Simulation summary

| compound | space group | case | measured | theory | remark | result |
|---|---|---|---|---|---|---|
| 2H-copper(I) aluminate | P63/mmc | tantalum atom occupying a copper lattice site (Ta_{Cu}), with 12.5% tantalum | - | r2SCAN | doubtful: differences from other cells or methods may come from unequal k-meshes, smearings or other settings | largest on-site spin moment 0.581 μB |
| Pb2GeBr6 | P-31m | sheet, 1 layer | - | rVV10 | - | direction-averaged hole mass m_h (harmonic mean) 2.501 m0 |
| SrSnF6 | P312 | antimony atom occupying a tin lattice site (Sb_{Sn}), substituted fraction x = 1/6 | - | PBEsol | - | net spin magnetic moment per cell 1 μB; largest on-site spin moment 0.222 μB |
| (0001) Ni3Cu2Al surface | P-3m1 | 18.5 Å slab | - | LDA | - | mean density of states in a window of roughly ±0.2 eV centred on E_F 0.884 states/eV per atom |
| ZrVO4F | C2/m | Hf substituting for V, 1 in 4 | - | r2SCAN | doubtful | theoretical largest E_g near the Fermi energy 2.172 eV |
| Ag2CO3 (silver(I) carbonate) | P-6 | silicon atom occupying a carbon lattice site (Si_{C}) (site 1 of 3), substituted fraction x = 1/6 | - | mBEEF | doubtful: it includes the strain energy of another functional's geometry | energy of substitution -2.19 eV |
| AuAgCu2 | Pmmm | neutral silver-on-copper antisite defect (Ag_{Cu}), 32-atom supercell | - | r2SCAN | - | average outward displacement of the defect's nearest neighbors 0.052 Å; largest displacement of a host atom 0.154 Å |
| BaZnOS | P3m1 | (11-20) surface, 6.0 Å film | - | PBEsol | - | electron affinity 2.02 eV |
| ZrSe2 (zirconium(IV) selenide) | P63mc | antimony atom occupying a selenium lattice site (Sb_{Se}) (site 2 of 2), substituted fraction x = 1/16 | - | LDA | doubtful | net spin magnetic moment per cell 0.330 μB; largest on-site spin moment 0.056 μB |
| SrCaS2 | I41/amd | - | - | MACE-MPA-0 (machine-learned potential) | - | stiffness matrix element C44 29.97 GPa; Γ-point frequency of the computational cell's topmost phonon branch 217.1 cm-1; ν_VRH 0.228; longitudinal sound velocity v_l (polycrystalline) 5.733 km s⁻¹; v_t (polycrystal) 3.404 km s⁻¹; Debye temperature Θ_D from the average sound velocity 380.5 K |
| (100) HfNi7As2 surface | I4/mmm | 5.6 Å slab | - | HSE06 | - | theoretical band gap 0.00 eV |
| (100) BaZn2Al5 surface | Immm | 6.3 Å slab | - | r2SCAN | doubtful | mean density of states in a window of roughly ±0.2 eV centred on E_F 0.417 states/eV per atom |
| Sr2FeAs2O6 | C2/m | - | - | HISS | - | theoretical highest occupied to lowest unoccupied eigenvalue gap 4.212 eV; largest on-site spin moment 3.555 μB |
| TaNO | C2/m | Ge substituting for Ta (next to 3 N and 3 O), 1 in 12 | undoped TaNO (C2/m): band gap = 2.03 eV (powder, optical) | HISS | - | theoretical largest E_g near the Fermi energy 2.546 eV; theoretical highest occupied to lowest unoccupied eigenvalue gap 2.546 eV; net spin magnetic moment per cell 1 μB; largest on-site spin moment 0.650 μB |
| K2BaBiH | P2/m | cesium atom occupying a barium lattice site (Cs_{Ba}), substituted fraction x = 1/6 | - | r2SCAN | doubtful | energy of substitution 1.24 eV |
| Hf3NbAl2C2 | P3m1 | - | - | HSE06 | - | mean density of states in a window of roughly ±0.2 eV centred on E_F 0.238 states/eV per atom |
| Ti2Cr2CuTe8 | Imm2 | - | - | SevenNet-l3i5 (machine-learned potential) | - | atomic volume 26.7 A^3/atom |
| Ir3Ni5Si8 | Cm | - | - | TM | - | mean density of states in a window of roughly ±0.4 eV centred on E_F 0.233 states/eV per atom |
| YSc2Hf3C6 | C2/m | - | - | PET-OMAD-S (machine-learned potential) | - | atomic volume 12.9 A^3/atom |
| Pt7Cu | Fm-3m | palladium atom occupying a copper lattice site (Pd_{Cu}), substituted fraction x = 1/4 | - | HSE06 | - | mean density of states in a window of roughly ±0.4 eV centred on E_F 0.943 states/eV per atom |
| NiAs-type NbS | P63/mmc | (10-10) surface, 14.1 Å film | - | HSE12s | - | work function φ 4.11 eV |
| Bi3PS3 | P21/m | neutral bismuth-on-phosphorus antisite defect (Bi_{P}), 28-atom supercell | - | r2SCAN | - | average outward displacement of the defect's nearest neighbors 0.149 Å; largest displacement of a host atom 0.393 Å |
| (100) SrPtZn surface | P4/nmm | 8.7 Å slab | - | r2SCAN | doubtful | mean density of states in a window of roughly ±0.2 eV centred on E_F 0.369 states/eV per atom |
| Sc3ZrSn2N2 | P3m1 | molybdenum atom occupying a zirconium lattice site (Mo_{Zr}), substituted fraction x = 1/4 | - | BEEF-vdW | doubtful: it includes the strain energy of another functional's geometry | energy of substitution 2.24 eV |
| VMn3Te8 | R-3m | two-dimensional (2D) nanosheet, number of layers: 1 | - | HISS | - | magnetic moment per atom 0.87 μ_B/atom |
| (101) rutile vanadium(IV) oxide surface | P42/mnm | 4.8 Å slab | - | WC | - | mean density of states in a window of roughly ±0.2 eV centred on E_F 0.232 states/eV per atom; spin polarisation in the vicinity of the Fermi level 99.96 %; largest on-site spin moment 1.041 μB |
| Al4ZrTi2O12 | R-3 | - | - | HSE06 | - | theoretical band gap 4.88 eV |
| Ba2Sb2AsP3 | P1 | - | - | LAK | doubtful: it includes the strain energy of another functional's geometry | BaSbAs2–BaSbP2 mixing energy (C2/m endmembers as reference) 6.798 meV/atom |
| Sc3Zn4Si2 | P-62m | - | - | r²SCAN+D3(BJ)-ATM | - | E_f -0.63 eV atom⁻¹ |
| SrNi2P2 | I4/mmm | (100) surface, 3.9 Å film | - | HISS | - | theoretical lowest direct band-gap energy E_dir 1.077 eV |
| Nb2Mn3Ge | P63/mmc | - | - | HSE06 | - | theoretical band gap 0.00 eV |
| PdBiS | P213 | Br substituting for S, 1 in 8 | - | r²SCAN+SOC | - | mean density of states in a window of roughly ±0.4 eV centred on E_F 0.364 states/eV per atom |